DFT results

compound & symmetry & theory & least direct gap by evGW0 [eV] & lab value \\
\hline
monoclinic InNbO$_4$ & P2/c & evGW0 from r2SCAN & 5.42 & - \\
hexagonal KNaBe$_2$Sb$_2$ & P$\bar{6}$m2 & evGW0 from r2SCAN & 1.63 & - \\
Ba2BiNbO6 & R-3 & evGW0 from PBE & 3.52 & Ba2BiNbO6 (double perovskite, R-3): smallest direct gap 3.24 eV (film, UV-vis transmission and reflection) \\
orthorhombic BaCaTi$_2$O$_6$ & Amm2 & evGW0 from r2SCAN & 5.24 & - \\